WMoAl2N4 [P3m1], (11-20) surface plane, 4.5 Å slab | PET-MAD-S 1.6 (machine-learned potential) | surface energy per unit area 1.88 J/m^2
InSbSe3 [Cmc21], sheet, 1 layer | TM | calculated E_g 0.58 eV [expt.: bulk InSbSe3 (Pnma): band gap = 0.92 eV (optical measurement)]
BaLa2FeS5 [I4/mcm], neutral Ba vacancy, 36-atom cell | DFT (r2SCAN) | mean outward NN displacement Δr around the defect 0.086 angstrom | maximum host-atom displacement Δr_max 0.107 angstrom
SrAg2Al3 [P6/mmm], Cu replacing Ag (CuAg), substituted fraction x = 1/12 | PET-OMat-S (machine-learned potential) | ΔE_sub 0.05 eV
CoTeS2 [R-3m], neutral vacant Co site (VCo), 28-atom cell, μ_i = μ_i(pure element) | hybrid DFT (HSE06) (remark: doubtful: it includes the strain energy of another functional's geometry) | defect formation enthalpy ΔH_f 2.32 eV
Mg3Gd [Fm-3m], (110) surface, 7.7 Å film | MACE-MPA-0 (machine-learned potential) (remark: not the ground state) | surface energy per unit area 0.75 J/m^2
CaLa2Zn [Immm] | DFT (PBEsol) | DOS within ~0.4 eV of E_F 1.078 states/eV per atom
ScPdNiGa [F-43m], Hf replacing Sc (HfSc), substituted fraction x = 1/8 | DFT (PBEsol) | ΔE_sub 0.29 eV
MgIn9Ga2 [P4/mmm], neutral vacant In site (VIn) (site 3 of 4), 24-atom cell, μ_i = μ_i(pure element) | DFT (LDA) (remark: doubtful: it includes the strain energy of another functional's geometry) | defect formation enthalpy ΔH_f 0.71 eV
Sr6TiMnSn2O14 [Amm2] | r²SCAN+rVV10 | reciprocal of the direction-averaged inverse hole effective mass 1.478 m_0 | maximum atom-resolved spin moment 2.601 μB
SrAu10Zn2 [P-1], neutral interstitial Zn (Zn_i), 26-atom cell, μ_i = μ_i(pure element) | BEEF-vdW (remark: doubtful: it includes the strain energy of another functional's geometry) | defect formation enthalpy ΔH_f 1.64 eV
Co3OsGa [Cm] | DFT (PBEsol) | theoretical density 12.67 g cm⁻³ | nearest-neighbor distance averaged over all atoms 2.454 angstrom | length of lattice vector a 7.996 angstrom | cell length b 3.559 angstrom | c-axis lattice parameter 5.648 angstrom | conventional unit cell angle β 134.6 degrees